Relaxed structures from a DFT study of vanadium (V, which isn't a vacancy) on Sb's site in Sb2Te3 (R-3m)

They can include metastable forms and reference structures, such as a clean host or a free molecule. Learned potentials proposed many of the starting structures, and made any amorphous part.

A periodic cell (Sb19Te30V, charge +2), relaxed in HSE06:
50
Lattice="10.7161 -3.7122 0 -4.2864 2.4748 -10.3073 0 14.8487 0" pbc="T T T"
Te -2.15 6.188 -10.28
Te 2.131 6.169 -10.284
Te 6.415 6.204 -10.284
Te -0.011 9.894 -10.275
Te 0.176 2.353 -10.143
Te 4.073 2.382 -10.12
Te 2.17 13.816 -10.148
V 2.076 1.174 -8.589
Sb 0.054 12.327 -8.36
Sb -2.142 16.149 -8.4
Sb 6.334 1.24 -8.323
Sb -0.019 4.915 -8.276
Sb 4.247 4.894 -8.282
Sb -2.132 8.637 -8.299
Sb 2.163 8.613 -8.331
Sb 6.447 8.682 -8.312
Sb 4.27 12.369 -8.307
Te 4.014 0.121 -6.894
Te 2.103 3.398 -6.902
Te 0.234 14.978 -6.944
Te -2.126 11.178 -6.651
Te 2.121 11.159 -6.654
Te 6.428 11.197 -6.651
Te -2.178 3.692 -6.649
Te 6.406 3.707 -6.64
Te 0.004 7.414 -6.628
Te 4.285 7.452 -6.636
Te 6.43 -1.225 -3.735
Te 4.28 9.914 -3.683
Te 8.625 9.914 -3.698
Te 2.219 13.589 -3.681
Te 0.053 2.485 -3.61
Te 4.304 2.52 -3.636
Te 8.589 2.465 -3.626
Te 2.131 6.175 -3.577
Te 6.435 6.212 -3.634
Te 0.005 9.873 -3.629
Sb 8.584 -2.464 -2.067
Sb 6.45 1.27 -2.053
Sb 6.439 8.629 -2.064
Sb 2.135 1.247 -1.992
Sb 0.038 12.361 -1.961
Sb 4.314 12.376 -2.018
Sb 4.275 4.945 -1.864
Sb 0.036 5.039 -1.901
Sb 8.586 4.986 -1.893
Sb 2.126 8.703 -1.931
Te -0.003 0.011 -0.011
Te 8.569 7.439 -0.017
Te 2.136 11.155 -0.018

A periodic cell (Sb19Te30V, charge -2), relaxed in HSE06:
50
Lattice="10.7161 -3.7122 0 -4.2864 2.4748 -10.3073 0 14.8487 0" pbc="T T T"
Te -2.134 6.197 -10.256
Te 2.168 6.171 -10.284
Te 6.435 6.205 -10.259
Te 0.026 9.899 -10.283
Te 4.31 9.932 -10.287
Te 0.161 2.392 -10.229
Te 4.151 2.421 -10.182
Te 2.162 13.776 -10.249
V 2.132 1.244 -8.584
Sb 6.376 1.217 -8.361
Sb 6.499 8.731 -8.363
Sb -2.07 16.105 -8.389
Sb 0.011 4.884 -8.316
Sb 4.316 4.935 -8.274
Sb 2.199 8.638 -8.341
Sb -2.083 8.653 -8.302
Sb 0.049 12.395 -8.346
Sb 4.291 12.403 -8.348
Te 4.044 0.161 -6.904
Te 2.127 3.384 -6.919
Te 0.218 14.993 -6.926
Te -2.17 3.726 -6.672
Te 6.446 3.729 -6.661
Te 0.025 7.393 -6.662
Te 4.311 7.438 -6.661
Te -2.093 11.224 -6.659
Te 2.147 11.174 -6.671
Te 6.424 11.208 -6.687
Te 6.468 -1.253 -3.663
Te 0.044 2.507 -3.565
Te 4.338 2.505 -3.589
Te 8.61 2.492 -3.579
Te 6.459 6.197 -3.59
Te 0.032 9.839 -3.606
Te 4.293 9.862 -3.627
Te 8.608 9.939 -3.643
Te 2.186 13.619 -3.639
Te 2.128 6.153 -3.516
Sb 2.128 1.277 -1.966
Sb 6.42 1.264 -1.973
Sb 6.41 8.654 -2.01
Sb 0.01 12.404 -1.998
Sb 4.311 12.361 -1.977
Sb 8.551 -2.479 -1.909
Sb -0.02 4.974 -1.866
Sb 8.566 4.974 -1.863
Sb 2.083 8.661 -1.883
Sb 4.27 4.973 -1.821
Te 0.019 0.006 -0.031
Te 2.16 11.163 -0.014

A periodic cell (Sb19Te30V, charge +2, net moment 2 μB), relaxed in HSE06:
50
Lattice="10.7161 -3.7122 0 -4.2864 2.4748 -10.3073 0 14.8487 0" pbc="T T T"
Te -2.164 6.209 -10.288
Te 2.134 6.168 -10.292
Te 6.43 6.214 -10.29
Te 0.002 9.872 -10.298
Te -2.145 13.634 -10.304
Te 0.113 2.382 -10.204
Te 4.144 2.411 -10.176
Te 2.167 13.715 -10.24
V 2.141 1.226 -8.588
Sb -2.135 16.091 -8.351
Sb 6.369 1.221 -8.299
Sb -0.009 4.895 -8.308
Sb 4.245 4.911 -8.266
Sb 2.135 8.643 -8.291
Sb -2.139 8.666 -8.279
Sb 6.437 8.687 -8.278
Sb 0.03 12.392 -8.341
Sb 4.263 12.394 -8.347
Te 4.089 0.092 -6.86
Te 2.103 3.497 -6.862
Te 0.187 14.931 -6.898
Te -2.166 3.691 -6.634
Te 6.404 3.724 -6.616
Te -0.02 7.431 -6.616
Te 4.268 7.465 -6.607
Te -2.135 11.196 -6.603
Te 2.13 11.186 -6.644
Te 6.425 11.166 -6.636
Te 6.431 -1.244 -3.733
Te 6.436 6.161 -3.665
Te 4.297 9.874 -3.703
Te 8.627 9.873 -3.71
Te 2.184 13.592 -3.681
Te 0.028 2.511 -3.621
Te 4.295 2.5 -3.639
Te 8.573 2.463 -3.646
Te 2.129 6.208 -3.587
Te 0.022 9.872 -3.642
Sb 6.463 8.615 -2.072
Sb 8.575 -2.479 -2.023
Sb 2.133 1.259 -2.007
Sb 6.415 1.257 -2.035
Sb 0.028 12.374 -1.97
Sb 4.321 12.364 -2.039
Sb 0.025 5.026 -1.933
Sb 4.279 4.968 -1.873
Sb 8.587 4.969 -1.945
Sb 2.142 8.675 -1.91
Te -0.001 0.026 -0.012
Te 8.575 7.42 -0.009

A periodic cell (Sb19Te30V, charge -2, net moment 2 μB), relaxed in HSE06:
50
Lattice="10.7161 -3.7122 0 -4.2864 2.4748 -10.3073 0 14.8487 0" pbc="T T T"
Te 0.083 2.414 -10.259
Te -2.149 6.202 -10.289
Te 2.153 6.176 -10.297
Te 6.435 6.192 -10.291
Te 0.008 9.897 -10.298
Te 2.148 13.714 -10.288
Te 4.195 2.431 -10.242
V 2.126 1.221 -8.569
Sb 4.28 12.421 -8.356
Sb -2.093 16.075 -8.352
Sb 6.363 1.208 -8.329
Sb 0.028 4.886 -8.319
Sb 4.264 4.907 -8.318
Sb -2.109 8.655 -8.318
Sb 2.165 8.653 -8.338
Sb 6.457 8.692 -8.342
Sb 0.022 12.413 -8.342
Te 2.127 3.512 -6.859
Te 0.105 14.924 -6.859
Te 4.12 0.093 -6.837
Te -2.156 3.708 -6.659
Te 6.414 3.708 -6.668
Te 0.001 7.415 -6.661
Te 4.273 7.43 -6.677
Te -2.138 11.189 -6.653
Te 2.133 11.181 -6.676
Te 6.401 11.172 -6.686
Te 6.436 -1.235 -3.684
Te 4.295 9.871 -3.652
Te 8.595 9.9 -3.665
Te 0.031 2.491 -3.604
Te 4.307 2.495 -3.595
Te 8.597 2.473 -3.614
Te 2.144 6.168 -3.561
Te 6.456 6.167 -3.621
Te 0.029 9.871 -3.621
Te 2.153 13.626 -3.645
Sb 6.424 1.244 -1.971
Sb 2.113 1.267 -1.958
Sb 6.422 8.635 -2.022
Sb -0.011 12.388 -1.986
Sb 4.294 12.386 -1.992
Sb 8.556 -2.479 -1.949
Sb -0.006 4.981 -1.913
Sb 4.258 4.957 -1.865
Sb 8.575 4.963 -1.901
Sb 2.124 8.663 -1.915
Te -0.01 0.014 -0.035
Te 8.575 7.429 -0.003
Te 2.14 11.156 -0.01

A periodic cell (Sb19Te30V, charge +1, net moment 1 μB), relaxed in DD-RSH-CAM:
50
Lattice="10.7161 -3.7122 0 -4.2864 2.4748 -10.3073 0 14.8487 0" pbc="T T T"
Te -2.169 6.224 -10.299
Te 2.138 6.178 -10.283
Te -4.278 9.919 -10.293
Te -0.012 9.894 -10.304
Te 2.15 13.7 -10.274
Te 0.08 2.433 -10.241
Te 4.204 2.441 -10.223
V 2.128 1.237 -8.523
Sb 6.356 1.235 -8.295
Sb -0.002 4.915 -8.293
Sb 4.234 4.914 -8.277
Sb -2.149 8.679 -8.285
Sb 2.145 8.661 -8.322
Sb 6.432 8.683 -8.297
Sb 0.014 12.427 -8.324
Sb 4.281 12.416 -8.342
Sb -2.105 16.082 -8.347
Te 4.146 0.064 -6.79
Te 2.087 3.568 -6.78
Te 0.079 14.917 -6.795
Te -2.145 3.688 -6.611
Te 6.382 3.717 -6.606
Te -0.003 7.434 -6.613
Te 4.261 7.457 -6.619
Te -2.173 11.185 -6.602
Te 2.14 11.185 -6.648
Te 6.424 11.165 -6.64
Te 6.435 -1.217 -3.726
Te 8.583 2.48 -3.661
Te 6.437 6.174 -3.667
Te 4.321 9.896 -3.695
Te 8.614 9.903 -3.709
Te 2.15 13.638 -3.672
Te 0.042 2.509 -3.649
Te 4.293 2.499 -3.645
Te 2.165 6.192 -3.624
Te 0.007 9.893 -3.649
Sb 8.585 -2.456 -2.011
Sb 6.431 1.247 -2.01
Sb 2.134 1.273 -1.97
Sb 6.457 8.652 -2.044
Sb 0.008 12.387 -1.972
Sb 4.307 12.379 -2.017
Sb 0.016 5.002 -1.939
Sb 4.27 4.977 -1.884
Sb 8.569 4.964 -1.946
Sb 2.145 8.667 -1.941
Te -0.014 0.032 -0.037
Te 8.563 7.423 -0.009
Te 2.148 11.166 -0.009

A periodic cell (Sb19Te30V, net moment 2 μB), relaxed in DD-RSH-CAM:
50
Lattice="10.7161 -3.7122 0 -4.2864 2.4748 -10.3073 0 14.8487 0" pbc="T T T"
Te 0.065 2.429 -10.251
Te -2.153 6.206 -10.301
Te 2.144 6.175 -10.3
Te -4.283 9.914 -10.302
Te 0.002 9.882 -10.301
Te 2.158 13.689 -10.274
Te 4.207 2.439 -10.244
V 2.129 1.225 -8.528
Sb 6.36 1.211 -8.295
Sb -0.004 4.905 -8.291
Sb 4.238 4.905 -8.285
Sb -2.147 8.656 -8.297
Sb 2.145 8.654 -8.313
Sb 6.436 8.68 -8.3
Sb 0.022 12.408 -8.326
Sb 4.287 12.397 -8.332
Sb -2.094 16.075 -8.327
Te 4.156 0.056 -6.786
Te 2.102 3.559 -6.792
Te 0.094 14.896 -6.793
Te -2.153 3.698 -6.598
Te 6.396 3.713 -6.605
Te -0.016 7.438 -6.613
Te 4.258 7.439 -6.622
Te -2.155 11.174 -6.611
Te 2.128 11.183 -6.635
Te 6.415 11.155 -6.629
Te 6.441 -1.24 -3.732
Te 0.031 2.502 -3.652
Te 4.305 2.488 -3.66
Te 8.592 2.459 -3.664
Te 6.44 6.157 -3.677
Te 0.023 9.879 -3.669
Te 4.3 9.891 -3.696
Te 8.614 9.89 -3.713
Te 2.175 13.616 -3.695
Te 2.145 6.194 -3.626
Sb 6.453 8.643 -2.053
Sb 8.592 -2.469 -1.995
Sb 6.435 1.247 -2.007
Sb 2.144 1.261 -1.987
Sb 0.012 12.383 -1.992
Sb 4.311 12.388 -2.019
Sb 0.008 4.994 -1.933
Sb 4.265 4.96 -1.9
Sb 8.572 4.965 -1.948
Sb 2.136 8.67 -1.94
Te -0.003 0.021 -0.032
Te 8.569 7.418 -0.015
Te 2.14 11.158 -0.002

A periodic cell (Sb19Te30V, charge -1, net moment 3 μB), relaxed in DD-RSH-CAM:
50
Lattice="10.7161 -3.7122 0 -4.2864 2.4748 -10.3073 0 14.8487 0" pbc="T T T"
Te 0.059 2.436 -10.26
Te -2.152 6.202 -10.289
Te 2.145 6.178 -10.299
Te 6.429 6.188 -10.294
Te 0.002 9.891 -10.3
Te 2.156 13.681 -10.292
Te 4.208 2.44 -10.249
V 2.126 1.217 -8.55
Sb 4.278 12.412 -8.35
Sb 6.361 1.218 -8.305
Sb 0.012 4.901 -8.3
Sb 4.256 4.904 -8.306
Sb -2.13 8.66 -8.304
Sb 2.151 8.655 -8.326
Sb 6.449 8.68 -8.315
Sb 0.033 12.413 -8.344
Sb -2.087 16.075 -8.344
Te 4.139 0.072 -6.787
Te 2.116 3.54 -6.814
Te 0.096 14.901 -6.803
Te 6.409 11.168 -6.652
Te -2.164 3.705 -6.611
Te 6.408 3.714 -6.615
Te -0.01 7.432 -6.617
Te 4.264 7.433 -6.641
Te -2.139 11.185 -6.618
Te 2.133 11.176 -6.642
Te 6.443 -1.234 -3.727
Te 8.594 2.464 -3.651
Te 6.45 6.162 -3.661
Te 0.026 9.874 -3.661
Te 4.292 9.889 -3.691
Te 8.599 9.903 -3.698
Te 2.165 13.613 -3.679
Te 0.029 2.501 -3.632
Te 4.316 2.492 -3.626
Te 2.144 6.174 -3.614
Sb 8.58 -2.471 -1.979
Sb 6.434 1.235 -1.98
Sb 2.133 1.254 -1.973
Sb 6.432 8.652 -2.027
Sb -0.005 12.383 -1.986
Sb 4.301 12.387 -2.011
Sb 0.004 4.985 -1.927
Sb 4.263 4.963 -1.893
Sb 8.569 4.963 -1.932
Sb 2.129 8.664 -1.934
Te -0.004 0.014 -0.033
Te 8.57 7.425 -0.007
Te 2.138 11.151 -0.01

A periodic cell (Sb19Te30V, charge +2), relaxed in DD-RSH-CAM:
50
Lattice="10.7161 -3.7122 0 -4.2864 2.4748 -10.3073 0 14.8487 0" pbc="T T T"
Te -2.16 6.2 -10.275
Te 2.137 6.163 -10.287
Te 6.428 6.213 -10.276
Te 0.003 9.872 -10.291
Te 0.119 2.383 -10.2
Te 4.125 2.409 -10.166
Te 2.176 13.741 -10.218
V 2.119 1.218 -8.569
Sb 0.043 12.365 -8.356
Sb -2.134 16.101 -8.361
Sb 6.356 1.232 -8.29
Sb -0.013 4.907 -8.273
Sb 4.241 4.909 -8.265
Sb 2.146 8.632 -8.297
Sb -2.141 8.655 -8.267
Sb 6.437 8.684 -8.277
Sb 4.268 12.381 -8.307
Te 0.205 14.935 -6.907
Te 4.061 0.1 -6.847
Te 2.096 3.465 -6.846
Te -2.172 3.686 -6.612
Te 6.405 3.727 -6.589
Te -0.013 7.433 -6.584
Te 4.272 7.467 -6.59
Te -2.126 11.19 -6.601
Te 2.119 11.179 -6.627
Te 6.431 11.173 -6.609
Te 6.421 -1.241 -3.762
Te 4.298 2.508 -3.67
Te 8.591 2.463 -3.66
Te 6.441 6.163 -3.685
Te 0.019 9.867 -3.664
Te 4.304 9.876 -3.725
Te 8.628 9.879 -3.732
Te 2.194 13.6 -3.691
Te 0.031 2.525 -3.645
Te 2.13 6.202 -3.611
Sb 8.577 -2.47 -2.064
Sb 6.426 1.257 -2.051
Sb 6.453 8.62 -2.069
Sb 2.127 1.257 -2
Sb 0.03 12.378 -1.979
Sb 4.322 12.37 -2.025
Sb 0.019 5.022 -1.926
Sb 4.273 4.951 -1.91
Sb 8.581 4.976 -1.936
Sb 2.149 8.689 -1.941
Te -0.003 0.027 -0.02
Te 8.571 7.427 -0.003
Te 2.138 11.158 -0.006

A periodic cell (Sb19Te30V, charge -2), relaxed in DD-RSH-CAM:
50
Lattice="10.7161 -3.7122 0 -4.2864 2.4748 -10.3073 0 14.8487 0" pbc="T T T"
Te 2.171 6.17 -10.282
Te 6.434 6.201 -10.254
Te 0.027 9.906 -10.278
Te 4.305 9.937 -10.286
Te 2.164 13.768 -10.254
Te 0.153 2.396 -10.238
Te 4.155 2.428 -10.196
Te -2.133 6.192 -10.247
V 2.132 1.237 -8.584
Sb -2.073 16.098 -8.37
Sb 6.37 1.221 -8.345
Sb 0.01 4.893 -8.308
Sb 4.308 4.933 -8.266
Sb 2.193 8.641 -8.327
Sb -2.084 8.659 -8.285
Sb 6.49 8.727 -8.347
Sb 0.047 12.4 -8.338
Sb 4.291 12.402 -8.339
Te 4.045 0.159 -6.865
Te 2.123 3.384 -6.885
Te 0.204 14.98 -6.88
Te 6.421 11.203 -6.662
Te -2.172 3.726 -6.648
Te 6.445 3.726 -6.634
Te 0.024 7.393 -6.633
Te 4.308 7.442 -6.632
Te -2.103 11.225 -6.629
Te 2.145 11.169 -6.647
Te 6.464 -1.247 -3.694
Te 4.291 9.858 -3.657
Te 8.615 9.938 -3.673
Te 2.186 13.621 -3.667
Te 0.038 2.512 -3.599
Te 4.332 2.52 -3.611
Te 8.623 2.491 -3.603
Te 6.462 6.182 -3.621
Te 0.035 9.838 -3.632
Te 2.144 6.16 -3.546
Sb 2.122 1.281 -1.971
Sb 6.425 1.264 -1.988
Sb 6.42 8.645 -2.024
Sb 0.012 12.398 -2.009
Sb 4.305 12.362 -1.995
Sb 8.559 -2.477 -1.932
Sb -0.008 4.976 -1.875
Sb 8.574 4.972 -1.874
Sb 2.101 8.665 -1.899
Sb 4.278 4.968 -1.836
Te 0.021 0.005 -0.028
Te 2.159 11.165 -0.011

A periodic cell (Sb19Te30V, charge +2, net moment 2 μB), relaxed in DD-RSH-CAM:
50
Lattice="10.7161 -3.7122 0 -4.2864 2.4748 -10.3073 0 14.8487 0" pbc="T T T"
Te -2.163 6.205 -10.282
Te 2.135 6.166 -10.289
Te 6.428 6.211 -10.282
Te 0.005 9.874 -10.293
Te -2.143 13.635 -10.302
Te 2.168 13.707 -10.256
Te 0.096 2.385 -10.223
Te 4.157 2.422 -10.188
V 2.139 1.221 -8.577
Sb 6.367 1.224 -8.287
Sb -0.012 4.895 -8.299
Sb 4.247 4.916 -8.254
Sb 2.134 8.647 -8.279
Sb -2.139 8.664 -8.266
Sb 6.436 8.688 -8.269
Sb 0.025 12.391 -8.331
Sb 4.265 12.396 -8.333
Sb -2.138 16.09 -8.339
Te 0.172 14.93 -6.862
Te 4.096 0.096 -6.819
Te 2.1 3.494 -6.831
Te -2.172 3.694 -6.606
Te 6.407 3.726 -6.587
Te -0.02 7.428 -6.592
Te 4.268 7.464 -6.584
Te -2.134 11.194 -6.581
Te 2.128 11.187 -6.619
Te 6.419 11.167 -6.61
Te 6.432 -1.243 -3.764
Te 4.295 2.507 -3.661
Te 8.583 2.461 -3.668
Te 6.441 6.145 -3.695
Te 0.026 9.868 -3.665
Te 4.296 9.867 -3.729
Te 8.631 9.873 -3.732
Te 2.184 13.598 -3.705
Te 0.025 2.522 -3.649
Te 2.136 6.212 -3.61
Sb 6.463 8.607 -2.083
Sb 4.319 12.363 -2.057
Sb 8.577 -2.475 -2.04
Sb 2.132 1.26 -2.014
Sb 6.414 1.254 -2.041
Sb 8.588 4.965 -1.958
Sb 0.028 12.376 -1.982
Sb 0.024 5.022 -1.941
Sb 4.28 4.964 -1.893
Sb 2.147 8.676 -1.921
Te 0.001 0.03 -0.015
Te 8.574 7.426 -0.006

A periodic cell (Sb19Te30V, charge +2, net moment 2 μB), relaxed in DD-RSH-CAM:
50
Lattice="10.7161 -3.7122 0 -4.2864 2.4748 -10.3073 0 14.8487 0" pbc="T T T"
Te 2.132 6.169 -10.294
Te -4.278 9.919 -10.304
Te -2.133 13.631 -10.306
Te 2.164 13.679 -10.274
Te 0.08 2.416 -10.238
Te 4.215 2.44 -10.222
V 2.139 1.222 -8.517
Sb 6.356 1.216 -8.285
Sb -0.004 4.892 -8.307
Sb 4.227 4.902 -8.26
Sb -2.154 8.67 -8.279
Sb 2.131 8.655 -8.298
Sb 6.432 8.678 -8.28
Sb 0.005 12.411 -8.309
Sb 4.275 12.419 -8.345
Sb -2.111 16.071 -8.33
Te 4.166 0.04 -6.769
Te 2.082 3.576 -6.779
Te 0.082 14.895 -6.788
Te -2.136 3.674 -6.599
Te 6.382 3.718 -6.593
Te -0.015 7.427 -6.614
Te 4.262 7.462 -6.601
Te 6.429 11.148 -6.625
Te -2.171 11.175 -6.585
Te 2.146 11.179 -6.634
Te 6.444 -1.232 -3.741
Te 0.036 2.508 -3.658
Te 4.292 2.489 -3.661
Te 8.576 2.469 -3.683
Te 6.438 6.165 -3.695
Te 0.012 9.892 -3.656
Te 4.324 9.88 -3.727
Te 8.627 9.876 -3.727
Te 2.162 13.616 -3.687
Te 2.157 6.203 -3.627
Sb 6.469 8.635 -2.072
Sb 8.586 -2.471 -2.019
Sb 6.428 1.243 -2.025
Sb 2.14 1.267 -1.998
Sb 0.015 5.003 -1.954
Sb 8.578 4.957 -1.969
Sb 0.018 12.378 -1.971
Sb 4.325 12.366 -2.048
Sb 4.272 4.976 -1.897
Sb 2.152 8.654 -1.933
Te -0.004 0.035 -0.035
Te 2.117 3.749 -0.009
Te 4.281 7.402 -0.006
Te 8.573 7.412 -0.02

A periodic cell (Sb19Te30V, charge -2, net moment 2 μB), relaxed in DD-RSH-CAM:
50
Lattice="10.7161 -3.7122 0 -4.2864 2.4748 -10.3073 0 14.8487 0" pbc="T T T"
Te 0.064 2.423 -10.276
Te 4.211 2.442 -10.256
Te -2.149 6.198 -10.282
Te 2.153 6.173 -10.295
Te 6.433 6.189 -10.288
Te 0.009 9.901 -10.293
V 2.125 1.219 -8.559
Sb 6.362 1.211 -8.315
Sb 0.027 4.891 -8.305
Sb 4.263 4.909 -8.303
Sb -2.112 8.659 -8.303
Sb 2.162 8.655 -8.325
Sb 6.454 8.691 -8.33
Sb 0.02 12.413 -8.331
Sb 4.277 12.419 -8.344
Sb -2.099 16.077 -8.34
Te 4.136 0.084 -6.794
Te 2.123 3.529 -6.817
Te 0.083 14.915 -6.82
Te 4.272 7.432 -6.654
Te 2.129 11.177 -6.652
Te 6.397 11.171 -6.665
Te -2.16 3.712 -6.635
Te 6.415 3.709 -6.643
Te -0.002 7.417 -6.637
Te -2.144 11.187 -6.629
Te 6.438 -1.236 -3.711
Te 4.297 9.868 -3.679
Te 8.598 9.9 -3.688
Te 2.154 13.629 -3.672
Te 0.027 2.496 -3.635
Te 4.309 2.498 -3.616
Te 8.604 2.473 -3.634
Te 2.154 6.175 -3.584
Te 6.458 6.154 -3.649
Te 0.029 9.869 -3.645
Sb 8.56 -2.475 -1.971
Sb 6.427 1.242 -1.984
Sb 2.113 1.268 -1.968
Sb 6.428 8.632 -2.034
Sb -0.007 12.387 -2.001
Sb 4.292 12.384 -2.009
Sb -0.001 4.976 -1.922
Sb 4.265 4.957 -1.882
Sb 8.577 4.959 -1.914
Sb 2.13 8.663 -1.929
Te -0.009 0.014 -0.034
Te 8.574 7.432 -0.001
Te 2.141 11.158 -0.008
Te 6.433 11.217 0.001
